Simulation summary

Ca₂AuN (Fm-3m, #225) by AM05 (remark: doubtful: the gap is so narrow that the bands may be inverted) -> hole eff. mass (directional harmonic avg.) 0.235 mₑ
ordered Ge$_{0.5}$Sn$_{0.5}$Te$_2$, nanosheet by DFT (r2SCAN) (remark: doubtful) -> DOS within ~0.2 eV of E$_F$ 0.499 states/eV per atom
SiSe$_2$ (Ibam), -3.6% strain along the [001] axis, no transverse cell relaxation by PBE+D3(BJ) -> electron band mass 0.54 mₑ
Sr2ScBiO6 (C2/c) by DFT-PBE -> theoretical VBM–CBM gap 1.96 eV
ordered Si$_{0.5}$Ge$_{0.25}$Sn$_{0.25}$ (P3m1) by PET-OMat-S (machine-learned potential) (remark: doubtful: it relaxed to a cell whose proportions differ from the given one's by over 8%) -> atomic volume 24.5 Å³/atom
B1 KI, under an applied pressure of 1.5 GPa by DFT (r2SCAN) -> atomic volume 40.6 Å³/atom; vs observed: KI (Fm-3m) at ambient pressure: volume = 44.09 Å³/atom (diffraction)
2H-SnS$_2$ (P-3m1), ε$_{biax}$ = +1.6% in the (0001) plane, all other strains zero by PBE+D3 -> theoretical VBM–CBM gap 1.08 eV; vs observed: SnS2 (P-3m1): band gap = 2.28 eV (single crystal, p-type, halogen-free vapor transport, 5% excess sulfur)
NbSSe (R3m) by optB88-vdW -> DOS within ~0.2 eV of E$_F$ 0.950 states/eV per atom, average v$_F$ 2.106 10⁵ m/s
IrCu$_2$Al$_6$ (P2/m), under an applied pressure of 4 GPa by DFT (r2SCAN) -> first-shell Al bond distance (max.) 2.968 angstrom, ΔV/V$_0$ -3.159 %
CoPd (P3m1), non-spin-polarized by DFT-PBEsol -> theoretical VBM–CBM gap 0.00 eV; vs observed: Pd0.5Co0.5 (alloy): band gap = 0 eV (metallic, no gap)
BaSrTi$_2$O$_6$ (Cm), -1.5% (001) biaxial strain by DFT (r2SCAN) -> theoretical E$_g$ (direct) 2.871 eV; vs observed: BaSrTi2O6 (alloy, Pm-3m): smallest direct gap = 3.96 eV (film, optical transmittance)
Ta$_2$W$_2$Mo (I4mm), ε$_{biax}$ = +3% in the (001) plane, all other strains zero by EAM (force field) -> E$_{strain}$ 47.49 meV per atom, avg. in-plane stress (+ = tension) 14.27 GPa
ordered In$_{0.75}$Ga$_{0.25}$N (Cm), +2.4% (001) biaxial strain by DFT-PBE -> first-shell In bond distance (max.) 2.236 angstrom, lattice strain perpendicular to the (001) planes -2.115 %
HfZrN2 (R-3m) by DFT-PBEsol -> lattice parameter a 3.192 angstrom, c 15.74 angstrom, ρ 10.68 g cm⁻³, average nearest-neighbor distance 2.246 angstrom, shortest N–neighbor distance in the first coordination shell 2.230 angstrom, first-shell N bond distance (max.) 2.294 angstrom
GaVCGe (P3m1), under an applied pressure of 3 GPa by DFT (LDA) (remark: doubtful) -> maximum local spin moment 0.789 Bohr magnetons
vacancy-ordered double perovskite Cs₂PtCl₆, (001) in-plane biaxial strain of +1.5%, no out-of-plane cell relaxation by WC -> theoretical VBM–CBM gap 2.01 eV; vs observed: unstrained Cs2PtCl6 (Fm-3m): optical gap = 2.16 eV (powder)